Calculated properties

Calculations on a cobalt dopant on a rhodium site in hexagonal La₇Rh₃ [P6₃mc, #186] (1 in every 12 substituted) with PBEsol yield a substitution energy of 1.3 eV.
Experimentally, Ti2N (P42/mnm) has a formation enthalpy of -397.4 kJ/mol (handbook value quoted as experimental). With LDA, we obtain for trigonal Ti₂N [P3̄1m, #162] (remark: doubtful: it includes the strain energy of another functional's geometry) an energy of formation of -1.6 eV per atom.
With PET-OMAD-S (machine-learned potential), we obtain for the (001) face of triclinic Sc₂GeTe₄ [P1̄, #2] (19.2 Å thin film) a surface energy of 0.9 J/m².
With HSE06+D3, we obtain for a sheet of RhPCl2 [P3m1] (2 layers) a cleavage energy of 0.2 J/m².
Calculations on a neutral O vacancy (next to 1 H) in Li3HTeO4 [P21/m] (36-atom cell) with LDA yield a theoretical widest gap near the Fermi level of 3.324 eV and a theoretical gap between filled and empty levels of 3.324 eV.
Calculations on the neutral selenium vacancy in hexagonal Sc₂SeS [P6₃/mmc, #194] (32-atom host supercell) with LDA (remark: doubtful: the average over energy may be far from the value at the Fermi level itself, and can even change the other way) yield a density of states within about 0.4 eV of the Fermi level of 0.457 states/eV per atom.
With PBEsol, we obtain for orthorhombic Ca₃Mn₂CoRu₃P₆ [F222, #22] a theoretical band gap of 0.0 eV.
Calculations on orthorhombic GaAl₃BAs₅ [Imm2, #44] with PBEsol yield a lowest optical phonon at the zone centre (negative if imaginary) of 61.03 cm⁻¹.
With LAK, we obtain for a neutral W vacancy in WMn2 [Fd-3m] (24-atom cell, W-rich) (remark: doubtful: it includes the strain energy of another functional's geometry) a defect formation energy of 3.3 eV.
Calculations on monoclinic PdNi₂Sn₄ [C2/m, #12] with PET-OMat-S (machine-learned potential) yield a lowest optical phonon at the zone centre (negative if imaginary) of 70.48 cm⁻¹.
Calculations on a cobalt dopant on a silicon site in cubic Fe₃Si [Fm3̄m, #225] (1 in every 8 substituted) with r2SCAN+rVV10 yield a substitution energy of 0.6 eV.
With PBEsol, we obtain for a neutral Al-on-Pt antisite in SrPtCuAl5 [Imm2] (32-atom cell) a density of states within about 0.4 eV of the Fermi level of 0.280 states/eV per atom.
With LDA, we obtain for Zr3Ag [Pm-3n] a density of states within about 0.4 eV of the Fermi level of 1.098 states/eV per atom.
Experiment gives undoped BiTaO4 (P-1) a band gap of 3.06 eV (powder, UV-vis diffuse reflectance). With GW (G₀W₀@HSE06), we obtain for a gallium dopant on a tantalum site (site 1 of 2) in triclinic BiTaO₄ (1 in every 4 substituted) a theoretical widest gap near the Fermi level of 2.385 eV and a theoretical gap between filled and empty levels of 1.642 eV.
With PBEsol, we obtain for a gallium dopant on a cobalt site in rhombohedral CoPtF₆ [R3̄, #148] (1 in every 4 substituted) a net spin moment of the cell of 8.071 μB and a largest spin moment on one atom of 2.581 μB.
Calculations on Zr substituting for Nb in Nb3S4 [P63/m] (1 in 12) with optB88-vdW (remark: doubtful: it includes the strain energy of another functional's geometry) yield a substitution energy of -1.1 eV.
With HSEsol, we obtain for a (001) film of LaSn (about 13 Å thick) a theoretical band gap of 0.0 eV.
With WC, we obtain for the (110) face of tetragonal Ag₈Sb [I4/mmm, #139] (12.3 Å thin film) a theoretical band gap of 0.0 eV.
Calculations on the (100) face of tetragonal Pd₄Au₄Ag [I4/mmm, #139] (16.9 Å thin film) with rev-vdW-DF2 yield a density of states within about 0.2 eV of the Fermi level of 0.774 states/eV per atom.
Calculations on the (101) face of tetragonal La₅Ga₄Al [P4/mmm, #123] (10.9 Å thin film) with HSE06 yield a work function of 3.2 eV.
Calculations on Mg2AgAlS4 [I-42m] with MACE-MPA-0 (machine-learned potential) yield a volume of 22 Å³ per atom.
Calculations on a tin dopant on a hafnium site in trigonal HfTaN₂ [P3̄m1, #164] (1 in every 9 substituted) with PBEsol yield a substitution energy of 4.1 eV.
With MACE-MPA-0 (machine-learned potential), we obtain for a neutral arsenic self-interstitial in tetragonal CaLaPd₅As₂ [P4/mmm, #123] (36-atom cell, chemical potentials of the pure elements) a defect formation energy of 1.6 eV.
With PBEsol, we obtain for monoclinic CuAu₂Te₄ [C2/m, #12] an elastic Debye temperature of 174.9 K.
With HSE06, we obtain for the neutral niobium vacancy (next to 1 Al and 13 Nb) in orthorhombic Nb₈Al [Fmmm, #69] (36-atom simulation cell, Al-rich chemical potentials) (remark: doubtful: it includes the strain energy of another functional's geometry) a defect formation energy of 3.1 eV.
Calculations on triclinic Mg₂Al₃GaS₄Se₄ [P1, #1] with PBEsol yield a transverse speed of sound in a polycrystal of 2.456 km/s and an elastic Debye temperature of 284.7 K.
Calculations on monoclinic BaAgSbSe₃ [P2₁/m, #11] with PBEsol (remark: doubtful) yield a hole mass (harmonic mean over directions) of 0.862 m_e.
With HSE06, we obtain for monoclinic Pb₃Sn₃S₄TeSe [Cm, #8] a theoretical band gap of 0.2 eV.
Calculations on a potassium dopant on a cesium site (9-fold site) in Cs₃HSe₂O₈ phase III (1 in every 6 substituted) with SOGGA (remark: doubtful: it includes the strain energy of another functional's geometry) yield a substitution energy of 0.3 eV.
With HSE12s, we obtain for monoclinic Ta₁₀Nb [C2/m, #12] a density of states within about 0.4 eV of the Fermi level of 1.135 states/eV per atom.
Calculations on tetragonal Cs₂In₃ [I4/mmm, #139] with LDA+SOC yield an energy of formation of -0.2 eV per atom.
With PBEsol+DMFT, we obtain for tetragonal MnFe₂Ni [I4/mmm, #139] a largest lasting moment of a d shell in the paramagnet of 1.593 μB and a largest instantaneous moment of a d shell of 2.555 μB.